Calculated properties

Formula	Space group	Case	Functional	Remark	Result	experimental value
PaC	Fm-3m	-	DFT (PBE)	-	formation energy per atom -0.47 eV/atom	-
Pd3Se4Th	Pm-3n	-	r2SCAN meta-GGA	-	mass per unit volume 8.24 g cm⁻³; energy relative to the most stable decomposition products 31 meV atom⁻¹; cohesion energy 4.49 eV/atom; electronic density of states at the Fermi level N(EF) 0.33 per eV per atom	-
CeRh3	Pm-3m	-	r2SCAN meta-GGA	-	magnetic moment 0.00 μ_B/atom	-
AuTe2Y	R-3m	-	r²SCAN+rVV10	-	formation energy per atom -0.90 eV/atom	-
BP:Si (N_Si = 10^19.9 cm⁻³, T_growth = 1100 °C, anion share = 0)	-	-	our DFT code (r²SCAN)	in holes, at the solubility limit	log10 of the doping limit per cubic centimeter 19.48	-
SiC: 4H-SiC with 1 Al and 3 C added, and 3 Si removed, structure 13f88c	-	-	our DFT code (PBEsol)	-	energy relative to the starting structure -12.46 eV	-
Rh grown at 0.5 ML/s on Rh(100) held at 620 K	-	-	VASP (PBE)	-	terrace diffusion barrier 0.800 eV; step-down diffusion barrier 1.03 eV; log₁₀ of the nucleation density in islands/cm² 12.34; relative exposed seed area (1 ML deposited) 27.9 %; atoms exchanged into the seed 0.0 %	-
LaY3	Pm-3m	(221) surface	DFT (PBE)	-	surface energy per unit area 0.96 J m-2	-
1T-TiS2	P-3m1	-	rev-vdW-DF2	-	formation energy per atom -1.40 eV/atom	formation enthalpy = -97.3 kcal/mol (α, 298 K)
half-Heusler AuBiCa	-	-	DFT (PBE)	-	atomic volume 28.2 Å^3/atom	volume = 26.80 Å³/atom (diffraction)
Rh2SnV	Fm-3m	-	r2SCAN meta-GGA	-	mass per unit volume 10.11 g cm⁻³; energy relative to the most stable decomposition products 48 meV atom⁻¹; cohesion energy 5.14 eV/atom; electronic density of states at the Fermi level N(EF) 0.40 per eV per atom	-
CuS6TaTi2	R-3	-	r²SCAN+rVV10	-	mass per unit volume 5.06 g cm⁻³; cohesion energy 5.36 eV/atom; electronic density of states at the Fermi level N(EF) 0.469 per eV per atom	-
Ag2NaS4Ta	I-42m	(001) surface	band alignment in G0W0 (on r²SCAN's bands)	-	quasiparticle ionisation energy (IE) from G_0W_0 7.11 eV; G0W0 electron affinity 4.17 eV	-
IrNi2Zn2	C2/m	-	r2SCAN meta-GGA	-	mass per unit volume 11.86 g cm⁻³; energy relative to the most stable decomposition products 57 meV atom⁻¹; cohesion energy 4.00 eV/atom; electronic density of states at the Fermi level N(EF) 0.60 per eV per atom	-
Ce4Li2N4S3	I4/mmm	(107) surface	r²SCAN+rVV10	-	ionisation energy 4.67 eV	-
InAsO4	Cmcm	-	r²SCAN+rVV10	-	atomic volume 12.8 Å^3/atom	-
CoFeSi2	P2_1	-	r2SCAN meta-GGA	-	magnetic moment 0.26 μ_B/atom	-
F6NaTa	R-3	-	G₀W₀@r²SCAN	-	min. Eg^dir (G0W0, r2SCAN start) 11.79 eV; difference between the direct and fundamental band gaps (G0W0 from r2SCAN) 0.00 eV	-
Ti3ZnC	Pm-3m	-	r2SCAN meta-GGA	-	formation energy per atom -0.56 eV/atom	-
K2O2Zn	Ibam	(010) surface	r²SCAN+rVV10	-	ionisation energy 2.75 eV	-
H2N–Si–O–Si–SH dimers	-	-	Quantum ESPRESSO (PBE, equivalent core)	-	O 1s XPS peak shift -0.74 eV; N 1s XPS peak shift -0.21 eV; Si(2p) core-electron binding energy shift at the left atom 1.44 eV	-
Si: silicon with 2 P added and 1 Si removed, structure ddecb9	-	-	our DFT code (PBEsol)	-	energy relative to the starting structure 0.56 eV	-
InLa2Sc	Fm-3m	-	DFT (PBE)	-	largest atom-resolved magnetic moment 0.32 μ_B; μ0M 0.07 T; abs((N_↑ − N_↓)/(N_↑ + N_↓)) at EF 30 %; energy change from FM to the most stable non-FM ordering 1.7 meV per magnetic atom	-
SiO2 with the CAN topology at 365 K and 1.5 bar	-	20% xenon in krypton, pressure swing down to 0.02 bar	our DFT code (PBE-D4)	-	working capacity 0.502 mmol/g	-